First-principles data

Task: estimate the PBEsol result for MgRh2In (space group P4/mmm) (remark: without LO-TO splitting).
Answer: highest zone-center phonon 295 cm-1

Task: estimate the PET-MAD-S 1.6+D3(BJ) (machine-learned potential) result for tetragonal ZnAl2Se4 (zinc aluminum selenide) (space group I-42m) (ε_biax = +2% in the (110) plane, all other strains zero) (remark: without LO-TO splitting).
Answer: highest zone-center phonon 406 cm-1

Q: What does PBEsol give for monoclinic LaY3Sb2Se2 (space group Pm) (biaxial ε∥ = -1.5%, (100) plane) (remark: without LO-TO splitting)?
A: The highest zone-center phonon is 198 cm-1.

Q: What does PBEsol give for Pb3SSe2 (space group C2/c) (remark: without LO-TO splitting)?
A: The highest zone-center phonon is 184 cm-1.

Task: estimate the HSE06 result for trigonal AuIn2SnBi (space group P3m1) (remark: without LO-TO splitting).
Answer: highest zone-center phonon 133 cm-1

Q: What does rigid-ion Morse (force field) give for tetragonal Ba2Sc2O5 (space group P4/mmm) (under 3 GPa) (remark: without LO-TO splitting)?
A: The highest zone-center phonon is 877 cm-1.

Q: What does PBEsol give for rhombohedral InGa4N3As2 (space group R3m) (remark: without LO-TO splitting)?
A: The highest zone-center phonon is 610 cm-1.

Q: What does PBEsol give for MgBeZnSe3 (space group P3m1) (remark: without LO-TO splitting)?
A: The highest zone-center phonon is 516 cm-1.

Task: estimate the rigid-ion Morse (force field) result for rhombohedral MgAl2TiO6 (space group R3) (-3.6% uniaxial strain parallel to [0001]) (remark: without LO-TO splitting).
Answer: highest zone-center phonon 882 cm-1

Task: estimate the HSE06 result for orthorhombic CdP2 (cadmium diphosphide) (space group Pna21) (biaxial ε∥ = +2.4%, (001) plane) (remark: without LO-TO splitting).
Answer: highest zone-center phonon 468 cm-1
As measured, unstrained CdP2 (P43212) has a highest zone-centre phonon of 465.7 cm⁻¹ (single crystal, infrared reflectance).

Task: estimate the r2SCAN result for hexagonal Sc2O3 (scandium oxide) (space group P63/mmc) (remark: without LO-TO splitting).
Answer: highest zone-center phonon 675 cm-1
When Sc2O3 (Ia-3) is measured, the highest zone-centre phonon is 669 cm⁻¹ (powder, Raman).

Q: What does PBEsol give for trigonal Mg4CdZnO6 (space group P-3m1) (-2.4% uniaxial strain parallel to [0001]) (remark: without LO-TO splitting)?
A: The highest zone-center phonon is 647 cm-1.

Q: What does r2SCAN give for cubic Sr3PCl3 (space group Pm-3m) (remark: without LO-TO splitting)?
A: The highest zone-center phonon is 230 cm-1.

Task: estimate the r2SCAN result for Sr3TiAl2O9 (space group P-3m1) (+1% biaxial strain in the (0001) plane, other dimensions held) (remark: without LO-TO splitting).
Answer: highest zone-center phonon 735 cm-1

Task: estimate the SOGGA result for Cs3NaSe (space group Pm-3m) (remark: without LO-TO splitting).
Answer: highest zone-center phonon 95 cm-1

Q: What does HISS give for cubic MgHf3P4 (space group Pm-3m) (remark: without LO-TO splitting)?
A: The highest zone-center phonon is 351 cm-1.

Task: estimate the HSE06 result for tetragonal Cu2GaAlSe4 (space group I-4) (+5.4% shear, axes [110] and [001]) (remark: without LO-TO splitting).
Answer: highest zone-center phonon 360 cm-1

Q: What does PBEsol give for rhombohedral LuInSe2 (space group R3m) (biaxial ε∥ = -1%, (0001) plane) (remark: without LO-TO splitting)?
A: The highest zone-center phonon is 168 cm-1.

Task: estimate the PET-OMat-S (machine-learned potential) result for rock-salt ZnTe (space group Fm-3m) (remark: without LO-TO splitting).
Answer: highest zone-center phonon 42 cm-1
In the lab, ZnTe (zinc blende, F-43m) shows a highest zone-centre phonon of 177 cm⁻¹ (single crystal, 300 K, off-resonance Raman).

Task: estimate the PBEsol result for rhombohedral La2CoSn (space group R3m) (biaxial ε∥ = -1.6%, (11-20) plane) (remark: without LO-TO splitting).
Answer: highest zone-center phonon 197 cm-1

Q: What does PET-OMat-S (machine-learned potential) give for tetragonal Ag2CdSnTe4 (space group I-42m) (remark: without LO-TO splitting)?
A: The highest zone-center phonon is 170 cm-1.

Q: What does SOGGA give for CdPb3Sn2S6 (space group Pm) (remark: without LO-TO splitting)?
A: The highest zone-center phonon is 247 cm-1.

Task: estimate the rVV10 result for MgZnPb2Br8 (space group C2/m) (-4.5% uniaxial strain along [010], other dimensions held) (remark: without LO-TO splitting).
Answer: highest zone-center phonon 234 cm-1

Task: estimate the PET-MAD-S 1.6+D3(BJ) (machine-learned potential) result for rhombohedral H6O2ICl (space group R3m) (biaxial ε∥ = -2%, (0001) plane) (remark: without LO-TO splitting).
Answer: highest zone-center phonon 3011 cm-1

Q: What does PET-OMat-S (machine-learned potential) give for rhombohedral CuTlO2 (space group R-3m) (remark: without LO-TO splitting)?
A: The highest zone-center phonon is 596 cm-1.

Task: estimate the PBEsol result for CaPd2AsP3 (space group Imm2) (+2.4% biaxial strain in the (001) plane, other dimensions held) (remark: without LO-TO splitting).
Answer: highest zone-center phonon 470 cm-1

Q: What does PET-MAD-S 1.6 (machine-learned potential) give for orthorhombic Pb3SeTe2 (space group Immm) (remark: without LO-TO splitting)?
A: The highest zone-center phonon is 110 cm-1.

Task: estimate the MACE-MPA-0 (machine-learned potential) result for Cd2SnSiP4 (space group I-42m) (remark: without LO-TO splitting).
Answer: highest zone-center phonon 404 cm-1

Task: estimate the r2SCAN result for Sr2GeO4 (space group Ama2) (-3% biaxial strain in the (010) plane) (remark: without LO-TO splitting).
Answer: highest zone-center phonon 775 cm-1

Q: What does PET-OMAD-S (machine-learned potential) give for monoclinic La4NAsSb2 (space group P2/m) (remark: without LO-TO splitting)?
A: The highest zone-center phonon is 288 cm-1.

Q: What does PBEsol give for Ti2W3C5 (space group Amm2) (remark: without LO-TO splitting)?
A: The highest zone-center phonon is 665 cm-1.

Q: What does PBEsol give for cubic Cu3PSe4 (copper selenophosphate) (space group P-43m) (remark: without LO-TO splitting)?
A: The highest zone-center phonon is 309 cm-1.